crystal  space group  system  measured  method  result
NbTiSr$_2$O$_6$  P4/mmm  -1.6% biaxial strain in the (110) plane  -  PBEsol  lattice constant a 5.573 Å; lattice constant c 3.905 Å; density 5.643 g/cm³; mean distance to the nearest neighbour 2.116 Å; shortest distance from Sr to its first shell of neighbours 2.756 Å; longest distance from Sr to its first shell of neighbours 2.792 Å
Al$_2$BiLaO$_6$  P3m1  at 2.5 GPa  -  PBE  lattice constant a 3.431 Å; lattice constant c 13.06 Å; density 6.210 g/cm³; mean distance to the nearest neighbour 2.027 Å; mean distance from the Al site to its 4 nearest neighbours 1.936 Å
Ni$_2$CoHfSi$_4$  Pm  at 20 GPa  -  PBEsol  lattice constant a 5.080 Å; lattice constant b 3.617 Å; lattice constant c 5.158 Å; density 8.387 g/cm³; mean distance to the nearest neighbour 2.272 Å; shortest distance from Si to its first shell of neighbours 2.168 Å
simple cubic Sb  -  -  a = 3.16 Å (diffraction); Sb (R-3m): density = 6.7 g/cm³ (cast)  PBEsol  lattice constant a 3.054 Å; density 7.098 g/cm³; mean distance to the nearest neighbour 3.054 Å
MgHo4Co  F-43m  -  -  PBE  lattice constant a 13.47 Å
Hf$_2$ZrBa$_3$O$_9$  P4/mmm  +3% uniaxial strain along [001]  -  LDA  lattice constant a 4.105 Å; lattice constant c 12.76 Å; density 7.756 g/cm³; mean distance to the nearest neighbour 2.235 Å; shortest distance from O to its first shell of neighbours 2.053 Å; longest distance from O to its first shell of neighbours 2.152 Å
Fe4Ni2C  Fd-3m  -  -  PBE  lattice constant a 10.57 Å
Co$_2$CdO$_4$ spinel  -  -  -  PBE+U  lattice constant a 8.442 Å
AlGaO$_3$  Cm  -3% biaxial strain in the (001) plane  -  PBEsol  lattice constant a 11.68 Å; lattice constant b 2.894 Å; lattice constant c 5.859 Å; density 5.001 g/cm³; mean distance to the nearest neighbour 1.816 Å; shortest distance from Ga to its first shell of neighbours 1.814 Å
MgCaSi  Pnma  +0.8% uniaxial strain along [001]  MgCaSi (Pnma): a = 7.441, b = 4.41, c = 8.292 Å (100 K, diffraction, on the paper's own axes)  PBE  lattice constant a 7.455 Å; lattice constant b 4.432 Å; lattice constant c 8.362 Å; density 2.223 g/cm³; mean distance to the nearest neighbour 2.867 Å; shortest distance from Si to its first shell of neighbours 2.749 Å
NaSbSeTe  P3m1  -  -  PBEsol  lattice constant a 5.002 Å; lattice constant c 6.179 Å; density 4.357 g/cm³; mean distance to the nearest neighbour 2.815 Å
ScNbO4  P-4m2  -  -  r2SCAN  lattice constant a 3.492 Å; lattice constant c 5.197 Å; density 5.290 g/cm³; mean distance to the nearest neighbour 2.006 Å
Cu$_7$Ag$_2$NiPt$_2$  Pmmm  -  -  PBEsol  lattice constant a 3.614 Å; lattice constant b 3.794 Å; lattice constant c 11.20 Å; density 11.99 g/cm³; mean distance to the nearest neighbour 2.560 Å; shortest distance from Cu to its first shell of neighbours 2.530 Å
BaCaSn2O6  P4/mmm  -  -  LDA  lattice constant a 4.026 Å; lattice constant c 8.039 Å; density 6.511 g/cm³; mean distance to the nearest neighbour 2.164 Å
Al$_3$Ni$_2$Er  P6/mmm  -  a = 9.01, c = 4.049 Å (HoNi2.6Ga2.4 type)  PBE  lattice constant a 8.972 Å; lattice constant c 4.058 Å
Ga$_6$Ni$_2$Ti$_3$  Pmmn  -  -  PBE  lattice constant a 5.211 Å; lattice constant b 8.400 Å; lattice constant c 7.462 Å